DFT results

formula & space group & case & functional & result & experiment \\
\hline
Fr2TeAt6 & P63mc & - & hybrid DFT (HSE06) & calculated minimum direct energy gap 1.59 eV & - \\
ScH6B & Ibam & - & r²SCAN+D4 & magnetic moment 0.0 μB/atom & - \\
Hf3BiN & Cmcm & no spin & DFT (r2SCAN) & bulk modulus K 109 GPa & - \\
NbSBr & R3m & - & r²SCAN+rVV10 & calculated energy band gap 0.6 eV & - \\
TcMnO3 & R-3 & - & r²SCAN+U+rVV10 & volume 11 Å³/atom & - \\
InPd2Sr2 & C2/c & - & DFT (r2SCAN) & calculated energy band gap 0.0 eV & - \\
FeVCl2F4 & P42nm & - & r²SCAN+U & magnetic moment 0.4 μB/atom & - \\
TlSbSe2 & C2/m & - & DFT (r2SCAN) & volume 29 Å³/atom & TlSbSe2 (Cmmm): volume = 28.21 Å³/atom (diffraction) \\
MnVO4·H2O & C2/c & - & DFT (r2SCAN) & heat of formation -1.9 eV/atom & - \\
CuFe2Na3As3 & Cmme & - & DFT (r2SCAN) & maximum on-site magnetic moment 3.04 μB; saturation magnetization 0.00 T; energy of the lowest non-ferromagnetic order relative to the ferromagnetic state -233 meV per magnetic atom & - \\
Be2RbPS & I4mm & - & DFT (r2SCAN) & magnetic moment 0.0 μB/atom & - \\
MgSiAsP & I212121 & - & r²SCAN+rVV10 & calculated energy band gap 1.5 eV & - \\
RuK3O3 & Cmcm & - & DFT (r2SCAN) & magnetic moment 0.0 μB/atom & - \\
K3W4O12 & P4/mmm & - & PBEsol, quasi-harmonic to first order & α_L (directional mean, 300 K, PBEsol) 4.7 ×10⁻⁶ K⁻¹; linear thermal expansivity α averaged from 300 K to 1000 K using the PBEsol functional 6.0 ×10⁻⁶ K⁻¹; average Grüneisen parameter at 300 K (PBEsol) 1.20 & - \\
ErCl3 & C2/m & - & DFT (r2SCAN) & heat of formation -2.6 eV/atom & formation enthalpy = -998.7 kJ/mol (298 K) \\
TlAuSe2 & P4/mbm & - & hybrid DFT (HSE06) & volume 28 Å³/atom & - \\
CuNi2C3N3 & Cmc21 & - & DFT (PBEsol) & volume 11 Å³/atom & - \\
KTaS3 & Cc & - & r²SCAN+rVV10 & heat of formation -1.3 eV/atom & - \\
GeNb2Te4 & P21/c & - & DFT (r2SCAN) & theoretical density 6.52 g/cm³; energy above the lowest-energy combination of other phases -26 meV atom⁻¹; atomization energy per atom 4.23 eV/atom & - \\
Mn2Ag3F7 & I4/mmm & - & r²SCAN+U & theoretical density 5.49 g/cm³; energy above the lowest-energy combination of other phases 97 meV atom⁻¹ & - \\
V2SeBr2 & P-3m1 & - & r²SCAN+rVV10 & volume 23 Å³/atom & - \\
Al3Ni2U & P6/mmm & - & DFT (r2SCAN) & bulk modulus K 126 GPa & bulk modulus = 150 GPa (powder, 295 K, synchrotron XRD in diamond anvil cell) \\
Co2USi2 & I4/mmm & - & DFT (r2SCAN) & heat of formation -0.6 eV/atom & - \\
K3Cu2O4 & Cmcm & - & DFT (r2SCAN) & volume 16 Å³/atom & - \\
ZnCu2O4 & Fd-3m & - & r²SCAN+rVV10 & heat of formation -1.0 eV/atom & - \\
Sn2Sb2Te5 & P3m1 & - & rev-vdW-DF2 & calculated energy band gap 0.0 eV & - \\
Zn2Cu4La & I4/mmm & - & DFT (r2SCAN) & energy above the lowest-energy combination of other phases 21 meV atom⁻¹; electronic DOS g(E_F) 0.41 per eV per atom & - \\
MoMnTeO6 & P21212 & - & r²SCAN+rVV10 & calculated energy band gap 1.7 eV & - \\
TiVCl4 & P2/c & - & r²SCAN+U+rVV10 & heat of formation -1.6 eV/atom & - \\
InTlF4 & Cmcm & - & DD-r²SCANH with spin-orbit coupling & E_g^dir − E_g (DD-r2SCANH) 0.35 eV & - \\
WUB4 & Cmmm & - & DFT (PBE) & maximum on-site magnetic moment 0.77 μB; saturation magnetization 0.18 T; abs(P(E_F)) 17 %; energy of the lowest non-ferromagnetic order relative to the ferromagnetic state 8 meV per magnetic atom & - \\
ScMnO3 & Cc & - & r²SCAN+U+rVV10 & heat of formation -2.9 eV/atom & - \\